Computed values

r2SCAN gives sulfur at the phosphorus position in B$_4$PAs$_2$Sb (Pmm2, orthorhombic) (1 in 8) a substitutional energy of 2.09 eV.
PBEsol gives Hf$_3$ZrO (Pm$\bar{3}$m, cubic) a bulk elastic modulus of 146 GPa.
LDA predicts that the (010) surface of silver gallium sulfide (AgGaS$_2$) (Pna2$_1$, orthorhombic) (11.9 Å film) has an E$_{vac}$ − E$_{CBM}$ of 4.62 eV.
HSE06 gives a neutral In vacancy (site 1 of 5) in In5N2As2Sb (Cm) (30-atom cell, from the pure elements) (remark: doubtful: it includes the strain energy of another functional's geometry) a defect formation energy of 2.78 eV.
HSE06 predicts that the (10-10) surface of Fe2Si (P-62m) (16.7 Å film) has a magnetic moment per atom of 1.59 μB per atom.
TM gives the (001) alpha-iron disilicide surface (20.4 Å film) (remark: doubtful: it includes the strain energy of another functional's geometry) a specific surface energy of 2.43 J/m².
HSE06 gives tellurium at the zinc position in orthorhombic zinc silicon nitride (1 in 8) (remark: doubtful: a label or description may not fit the structure that was computed) an avg. dopant–NN distance (4 neighbors) of 2.375 Å.
PBEsol predicts that CaV$_2$Ga$_4$ (I4/mmm, tetragonal) has a lowest zone-center optical phonon frequency (negative if imaginary) of 116.6 1/cm.
r2SCAN predicts that PuRh3 (Pm-3m) (remark: doubtful: the reference from which the result counts may be unsound) has a formation energy per atom of 0.03 eV/atom. Measurements on it find a formation enthalpy of -198 kJ/mol (298 K, Knudsen effusion mass spectrometry).
r²SCAN+D3(BJ)-ATM gives a neutral oxygen vacancy (site 6 of 6) in MgCdZn$_4$O$_6$ (Pm, monoclinic) (24-atom cell, from the pure elements) a defect formation energy of 3.49 eV.
r²SCAN+D4 predicts that tricalcium aluminate (Ca$_3$Al$_2$O$_6$) (I4/mmm, tetragonal) has an atomic volume of 11.4 Å3/atom. Experiment gives Ca3Al2O6 (Pm-3m) a volume of 13.43 Å³/atom (diffraction).
HSE06 gives the (110) surface of WIr5Al4 (P4/mmm) (6.2 Å film) a work function φ of 4.95 eV.
r2SCAN gives Ba$_4$SbTe$_2$Br (I4/mmm, tetragonal) a formation energy per atom of -1.99 eV/atom.
HSE06 predicts that P substituting for Se (site 2 of 3) in BaSe3 (P21212) (1 in 24) has a computed largest energy gap near the Fermi level of 1.107 eV and a computed E$_{gap}$ (HOMO-LUMO) of 0.000 eV. Experimentally, undoped BaSe3 (P-421m) has a band gap of 1.6 eV (powder, optical absorption edge).
r2SCAN gives a neutral molybdenum-on-aluminum antisite (next to 4 Al, 2 Mo and 6 Ti) in Ti$_4$MoAl$_3$ (Cm, monoclinic) (32-atom cell) a mean outward relaxation of the nearest neighbours around the defect of -0.020 Å and a max. displacement of host atoms of 0.095 Å.
PET-OMat-S (machine-learned potential) gives Nb$_2$CuAl$_3$ (P6$_3$/mmc, hexagonal) a Hill shear modulus of 99.02 GPa, an aggregate Young's modulus Y (VRH) of 241.0 GPa, a C$_{11}$ of 277.2 GPa, a C$_{12}$ of 65.03 GPa, a C$_{13}$ of 76.28 GPa and a C$_{33}$ of 287.4 GPa.
LDA predicts that the (10-11) surface of Pd3S2 (R32) (8.7 Å film) has a work function φ of 5.16 eV.
PBEsol+DMFT predicts that D03 trimanganese silicide has a computed E$_g$ of 0.00 eV. As measured, Mn3Si (Fm-3m) has a band gap of 0 eV (metallic, no gap).
r2SCAN gives VSi$_2$O$_6$ (C2/c, monoclinic) a shortest interatomic contact of 1.605 Å.
PET-OMAD-S (machine-learned potential) predicts that ZrWO$_4$ (I4$_1$/amd, tetragonal) has a Hill shear modulus of 129.1 GPa, an aggregate Young's modulus Y (VRH) of 338.0 GPa, a C$_{11}$ of 535.0 GPa, a C$_{12}$ of 165.7 GPa, a C$_{13}$ of 178.6 GPa and a C$_{33}$ of 537.7 GPa.
HSE06 gives the (010) Ba$_3$Ga$_2$Ge$_2$ surface (Immm, orthorhombic) (7.5 Å film) an average DOS within approximately ±0.2 eV of the Fermi level of 0.475 states/eV per atom.
MACE-MPA-0 (machine-learned potential) gives the (101) surface of dimanganese boride (Mn$_2$B) (I4/mcm, tetragonal) (4.7 Å film) a specific surface energy of 2.89 J/m².
HSE06 gives the (11$\bar{2}$0) Y$_3$ScC$_2$Se$_2$ surface (P3m1, trigonal) (3.7 Å film) a computed E$_g$ of 1.88 eV.
HSE06 predicts that As substituting for S in Ag2HgSnS2Te2 (C2) (1 in 8) has a computed E$_{gap}$ (HOMO-LUMO) of 0.000 eV.
LDA predicts that Sn4Ge2PbSi (Cm) has an average DOS within approximately ±0.4 eV of the Fermi level of 0.108 states/eV per atom.
MS-PBEl gives a sheet of Sn$_3$S$_4$Se$_2$ (R3, rhombohedral) (1 layer) (remark: doubtful: it includes the strain energy of another functional's geometry) a formation energy per atom of -0.35 eV/atom.
HSEsol predicts that the (100) BaAuIn$_2$Ge surface (I4mm, tetragonal) (7.0 Å film) has a computed E$_g$ of 0.00 eV.
r2SCAN gives the (10$\bar{1}$0) SrZn$_2$ surface (P6$_3$/mmc, hexagonal) (10.0 Å film) an average DOS within approximately ±0.2 eV of the Fermi level of 0.596 states/eV per atom.
rVV10 gives Rh substituting for Se (site 2 of 2) in gamma-InSe (R3m) (1 in 14) a computed largest energy gap near the Fermi level of 0.459 eV and a computed E$_{gap}$ (HOMO-LUMO) of 0.000 eV. In the lab, undoped InSe (layered bulk crystal, polytype not specified, R3m) shows a band gap of 1.35 eV (optical transmission).
PET-OMat-S (machine-learned potential) predicts that a neutral Re-on-Se antisite in ordered ReSe₀.₅Te₁.₅ (P1̄) (36-atom cell, from the pure elements) (remark: doubtful: it includes the strain energy of another functional's geometry) has a defect formation energy of 5.20 eV.
PBEsol gives the (010) BaCaSi surface (Pnma, orthorhombic) (7.5 Å film) an E$_{vac}$ − E$_{CBM}$ of 2.75 eV.
r²SCAN+D3(BJ) gives MgLa$_2$IrO$_6$ (P2$_1$/c, monoclinic) an average DOS within approximately ±0.4 eV of the Fermi level of 0.318 states/eV per atom, a spin polarisation of the electronic states near the Fermi level of -59.88 % and a maximum spin magnetic moment on a single atom of 0.531 μB. Experiment gives it an ordered moment of 0.6 μB (for Ir, new refinement of earlier neutron powder data).